Simulation summary

Compound  Symmetry  Case  Functional  Result  measured
tetragonal HgCuAgSiS4  I-4  -  GW (G₀W₀@r2SCAN)  calculated Eg^dir 1.42 eV; calculated fundamental gap including spin–orbit effects 1.40 eV; calculated minimum direct band gap with spin-orbit coupling 1.40 eV  -
CsNaBiF6  P-31c  -  HSE06  calculated Eg^dir 1.61 eV; calculated fundamental gap including spin–orbit effects 1.54 eV  -
hexagonal lanthanum bromide  P63/m  cell and ions relaxed in r2SCAN+rVV10  G₀W₀@HSE06  calculated Eg^dir 5.87 eV  optical gap 5.4 eV (10 K, synchrotron luminescence excitation spectra)
monoclinic Pb2VO8Se2Cl  P21  with r2SCAN cell and atomic positions  G₀W₀@r2SCAN, plus r2SCAN's shift by spin-orbit coupling  calculated Eg^dir 3.10 eV  -
Cs6TlTe4  P63mc  -  r2SCAN+rVV10  calculated Eg^dir 0.34 eV; calculated fundamental gap including spin–orbit effects 0.26 eV  -
orthorhombic rubidium cobalt fluoride  Cmcm  -  HSE06  calculated Eg^dir 4.99 eV  -
monoclinic AgGeSiP3  Cm  -  GW (G₀W₀@HSE06)  calculated Eg^dir 0.64 eV; renormalisation factor Z at the valence-band maximum 0.77; Z factor at the conduction band edge 0.79  -
tetragonal RuNiTi2Sb2  I-42d  -  GW (G₀W₀@r2SCAN)  calculated Eg^dir 0.83 eV; calculated fundamental gap including spin–orbit effects 0.60 eV; calculated minimum direct band gap with spin-orbit coupling 0.82 eV  -
monoclinic Hg3Tl2S4  C2/c  cell and ions relaxed in r2SCAN+rVV10  G₀W₀@r2SCAN  calculated Eg^dir 2.65 eV  -
monoclinic La3Ca2N4  C2/m  -  r²SCAN  calculated Eg^dir 0.38 eV  -
monoclinic Sn2Ba6P  P21/c  -  HSE06  calculated Eg^dir 0.82 eV; calculated fundamental gap including spin–orbit effects 0.73 eV  -
cubic ruthenium diselenide  -  with r2SCAN cell and atomic positions  G₀W₀@r2SCAN  calculated Eg^dir 1.00 eV  -
orthorhombic Cu2CsI3  Cmcm  cell and ions relaxed in r2SCAN+rVV10  G₀W₀@r2SCAN  calculated Eg^dir 3.79 eV  -
monoclinic CuAg2Rb3Cl8  C2/m  -  HSE06  calculated Eg^dir 1.12 eV; calculated fundamental gap including spin–orbit effects 1.06 eV  -
rhombohedral CoRb2Te3O12  R-3m  -  r²SCAN  calculated Eg^dir 0.75 eV; calculated fundamental gap including spin–orbit effects 0.61 eV  -
monoclinic FeCaCl6  C2/c  -  r2SCAN+U+rVV10  calculated Eg^dir 0.80 eV  -
triclinic RuCoCa2O6  P-1  -  HSE06  calculated Eg^dir 2.28 eV  -
hexagonal AgBaP  P63/mmc  -  GW (G₀W₀@r2SCAN)  calculated Eg^dir 1.21 eV; calculated fundamental gap including spin–orbit effects 0.88 eV; calculated minimum direct band gap with spin-orbit coupling 1.20 eV  -
orthorhombic antimony trifluoride  Ama2  -  revTPSS  calculated Eg^dir 4.95 eV  -
trigonal cobalt trifluoride  P3121  -  r2SCAN+U  calculated Eg^dir 2.68 eV  -
tetragonal scheelite BiVO4  I41/a  on the r2SCAN structure  G₀W₀@HSE06  calculated Eg^dir 3.59 eV  -
monoclinic Cu3NaF8  C2/m  -  HSE06  calculated Eg^dir 2.01 eV  -
monoclinic HgAg2GeSeS3  Cm  -  GW (G₀W₀@r2SCAN)  calculated Eg^dir 1.13 eV; calculated fundamental gap including spin–orbit effects 1.12 eV; calculated minimum direct band gap with spin-orbit coupling 1.12 eV  -
K2Ce(PO4)2  I41/amd  on the r2SCAN structure  G₀W₀@PBE  calculated Eg^dir 3.90 eV  K2Ce(PO4)2 (P21/c): band gap 2.46 eV (optical absorption)
RbEuTiO4  P4/nmm  -  HSE06  calculated Eg^dir 2.83 eV  -
Ca5SbP2  I4/mcm  -  HSE06  calculated Eg^dir 0.99 eV; calculated fundamental gap including spin–orbit effects 0.79 eV  -
cubic TiFe2Si  Fm-3m  -  GW (G₀W₀@r2SCAN)  calculated Eg^dir 0.75 eV  TiFe2Si (full Heusler L2_1, Fm-3m): band gap 0.4 eV (film, 300 K, optical absorption)
SbTeI  C2/m  -  revTPSS  calculated Eg^dir 1.19 eV  -
Lu3ScO6  R-3  -  GW (G₀W₀@r2SCAN)  calculated Eg^dir 6.55 eV; calculated fundamental gap including spin–orbit effects 6.39 eV; calculated minimum direct band gap with spin-orbit coupling 6.39 eV  -
CoSb3  Im-3  -  GW (G₀W₀@r2SCAN)  calculated Eg^dir 0.63 eV; renormalisation factor Z at the valence-band maximum 0.77; Z factor at the conduction band edge 0.69; calculated fundamental gap including spin–orbit effects 0.59 eV; calculated minimum direct band gap with spin-orbit coupling 0.59 eV  band gap 0.04 eV (skutterudite, p-type, low-temperature quantum oscillations, Shubnikov-de Haas), band gap 0.03 eV (skutterudite, ultraviolet photoemission spectroscopy)
marshite (copper(I) iodide)  -  cell and ions relaxed in r2SCAN+rVV10  G₀W₀@HSE06  calculated Eg^dir 3.39 eV  band gap 3.0 eV
trigonal IrGaYO6  P-31c  -  r²SCAN  calculated Eg^dir 0.71 eV; calculated fundamental gap including spin–orbit effects 0.50 eV  -